## CuInPCl [P-6m2]
SevenNet-0 (machine-learned potential) results
remark: without LO-TO splitting
highest Γ-point phonon frequency: 247 cm-1

## AlGaAsP [Pmm2], +2.4% biaxial strain in (010), no Poisson relaxation
HSE06@PBE results
calculated E_gap: 2.06 eV

## LaMgGa [P-6m2]
SevenNet-0 (machine-learned potential) results
heat of formation: -0.43 eV atom⁻¹

## CaMnN2 [P63/mmc], +1% biaxial strain in the (11-20) plane
PET-OMat-S (machine-learned potential) results
cell volume per atom: 11.1 Å³/atom

## HfMo3N4 [P-3m1], (0001)-plane biaxial strain: -3%
r²SCAN results
out-of-plane strain normal to (0001): 1.768 %

## InGa2Al3N6 [P3m1]
GGA-PBEsol results
unit-cell parameter a: 3.198 angstrom
c: 15.65 angstrom
calculated density: 5.021 g/cm³
mean nearest-neighbour distance: 1.925 angstrom
shortest N nearest-neighbour distance: 1.873 angstrom
longest N–neighbour distance in the first coordination sphere: 2.174 angstrom

## GaAlP2 [P3m1], uniaxial [0001] strain of +1.6%, laterally clamped
GFN1-xTB (tight binding) results
lowest zone-center optical phonon frequency (negative if imaginary): 84.09 cm-1

## CdH2O2 [P-3m1], +4.5% uniaxial strain along [11-20], other dimensions held
rev-vdW-DF2 results
calculated min. direct gap: 1.859 eV

## SiO2 [P6322], +2.4% biaxial strain in the (10-10) plane
DFT-LDA results
cell volume per atom: 15.3 Å³/atom
experiment: unstrained SiO2 (P3221): volume 12.56 Å³/atom (diffraction)

## HfTaMoC3 [C2/c], uniaxial strain ε = -2% along [010]
PET-MAD-S 1.6 (machine-learned potential) results
strain energy: 4.243 meV/atom
stress along the uniaxial loading direction (positive for tension): -6.092 GPa

## Pb2ZrNbO6 [P4mm]
GGA-PBEsol results
heat of formation: -2.31 eV atom⁻¹

## Ni6Al7In2 [R3]
r²SCAN results
average DOS within approximately ±0.4 eV of the Fermi level: 0.279 states/eV per atom

## Zn5SSe3Te [Imm2], (001)-plane biaxial strain: +1.6%
GGA-PBE results
lowest zone-center optical phonon frequency (negative if imaginary): 47.56 cm-1

## NaMgLaMoO6 [F-43m]
vdW-DF-cx results
remark: doubtful
directional harmonic mean hole mass ⟨1/mh*⟩⁻¹: 1.516 m_0

## demicheleite-(Br) (BiSBr), uniaxial strain ε = -1.2% along [001]
PET-OMAD-S+D3(BJ) (machine-learned potential) results
cell volume per atom: 24.7 Å³/atom
experiment: unstrained BiSBr (Pnma): volume 26.00 Å³/atom (diffraction)

## Na6Te5O [P31m]
GGA-PBEsol results
calculated density: 3.612 g/cm³
mean nearest-neighbour distance: 2.673 angstrom
unit-cell parameter a: 8.259 angstrom
c: 6.163 angstrom
average distance from the Te site to its first coordination shell: 2.797 angstrom

## AgCuCoSn [F-43m]
GGA-PBE results
cell volume per atom: 15.5 Å³/atom

## Nb2CrP [C2]
GGA-PBE results
magnetic moment per atom: 0.00 Bohr magnetons per atom

## MoRe [Cmm2], at 9 GPa
GGA-PBE results
longest Mo–neighbour distance in the first coordination sphere: 2.712 angstrom
volume strain εV: -2.696 %

## CsNaS [P4/nmm]
GGA-PBE results
static relative permittivity: 10.0

## YReOs2Si2 [Cmmm], pressure: 3 GPa
r2SCAN+rVV10 results
average DOS within approximately ±0.2 eV of the Fermi level: 0.646 states/eV per atom

## LuCrO3 [Pnma], pressure: 3 GPa
GGA-PBEsol results
remark: not the ground state
lowest zone-center optical phonon frequency (negative if imaginary): 74.64 cm-1

## Hf2Ti2AlN3 [P-3m1], (0001)-plane biaxial strain: +0.75%
GGA-PBEsol results
cell volume per atom: 12.4 Å³/atom

## Ti3AgS3 [P6_3/mmc]
SCAN results
calculated E_gap: 0.00 eV